Calculated properties

When a (100) slab of CsThS2F (#11) (t_film = 7.9 Å) is calculated with HSE06, the ionization potential is 5.84 eV.
When a (100) slab of CdHg2Zn2Se5 (#44) (t_film = 8.3 Å) is calculated with HSE06, the ionization potential is 5.90 eV.
We ran rVV10 on a 2D sheet of HfZr2S3Te3 (#1) (thickness 1 layer) and found that its ionization potential is 5.17 eV.
When a 2D sheet of Ti2TeSe6 (#12) (thickness 1 layer) is calculated with LDA, the ionization potential is 5.67 eV.
When a (100) slab of GaAl2P2Sb (#119) (t_film = 8.0 Å) is calculated with r2SCAN+SOC, the ionization potential is 5.05 eV.
We ran MGGAC on the (100) surface of K5H4F (Immm) (7.8 Å film) and found that its ionization potential is 3.90 eV.
We ran r2SCAN+D4 on a (101) slab of BaIn2Te4 (#125) (t_film = 10.9 Å) and found that its ionization potential is 5.39 eV.
Experiment gives Cu2SnS3 (Cc) an ionisation energy of 5.18 eV (powder, photoemission yield spectroscopy). We ran r2SCAN+SOC on a (010) slab of dicopper tin trisulfide (#43) (t_film = 5.7 Å) and found that its ionization potential is 5.04 eV.
We ran HISS+SOC on a (100) slab of Cs2TlSb (#44) (t_film = 11.5 Å) and found that its ionization potential is 2.24 eV.
When a (010) slab of Mg2AgInS4 (#8) (t_film = 4.1 Å) is calculated with PBEsol, the ionization potential is 6.01 eV.
When a (11-20) slab of YInSe2 (#160) (t_film = 4.0 Å) is calculated with EV93, the ionization potential is 4.94 eV.
Experimentally, InAs (F-43m) has an ionisation energy of 5.42 eV. When the (001) surface of InAs (P42/mnm) (10.8 Å film) is calculated with r²SCAN, the ionization potential is 5.05 eV.
When a (100) slab of YSc2N3 (#11) (t_film = 5.6 Å) is calculated with LDA, the ionization potential is 3.31 eV.
When the (11-20) surface of ZnIn4P4S (R3m) (4.1 Å film) is calculated with SCAN+rVV10, the ionization potential is 5.64 eV.
When a sheet of AuHS (Aem2) (1 layer) is calculated with LDA, the ionization potential is 4.98 eV.
We ran r²SCAN on a (11-20) slab of MgHgTe2 (#156) (t_film = 6.9 Å) and found that its ionization potential is 5.64 eV.
We ran GAM on a 2D sheet of SrGe2I6 and found that its ionization potential is 5.90 eV.
We ran HSE06 on a (001) slab of low-temperature orthorhombic sodium cyanide (#59) (t_film = 9.7 Å) and found that its ionization potential is 8.12 eV.
When a (11-20) slab of sodium peroxide (#194) (t_film = 7.4 Å) is calculated with HISS, the ionization potential is 4.39 eV.
When a (010) slab of Ca2LaTaO6 (#12) (t_film = 8.8 Å) is calculated with HISS (remark: doubtful: the cells may differ in a second way, such as a distortion that only some of them made, so their differences needn't come from the stated change), the ionization potential is 7.54 eV.
When the (010) surface of In2GaAl2As5 (Imm2) (6.2 Å film) is calculated with HSE06, the ionization potential is 5.40 eV.
We ran r2SCAN+D3(BJ) on a 2D sheet of Hf4VS8Se2 (#8) (2 monolayers) (remark: doubtful: the reference from which the result counts may be unsound) and found that its ionization potential is 6.25 eV.
When the (100) surface of KFeAgF6 (C2) (8.8 Å film) is calculated with r²SCAN, the ionization potential is 7.67 eV.
We ran MGGAC on the (100) surface of Sr4BiBr5 (C2/m) (9.2 Å film) and found that its ionization potential is 3.64 eV.
When a Mg-on-Ga substitution (Mg_Ga) in a sheet of InGaSSe (1 out of 9) is calculated with HSE06 (remark: doubtful), the ionization potential is 6.31 eV.
We ran HSE06 on a (11-20) slab of InMnGaF6 (#149) (t_film = 10.9 Å) and found that its ionization potential is 7.09 eV.
When an As-on-P substitution (As_P) in a sheet of germanium phosphide (1 out of 18) is calculated with LDA, the ionization potential is 5.88 eV.
When a (100) slab of HfZrN2O (#107) (t_film = 6.0 Å) is calculated with r²SCAN, the ionization potential is 4.77 eV.
We ran HISS on a slab model of the (11-20) surface of gadolinia (ca. 7 Å thick, outermost gadolinium exchanged for lanthanum) and found that its ionization potential is 4.96 eV.
When a 2D sheet of InSb2S4F is calculated with EV93, the ionization potential is 5.62 eV.
When a (010) slab of Ca2HfPbO6 (#14) (t_film = 8.7 Å) is calculated with r2SCAN+rVV10, the ionization potential is 6.48 eV.
When the (001) surface of EuH2 (Pnma) (10.4 Å film) is calculated with PBEsol+SOC, the ionization potential is 2.14 eV.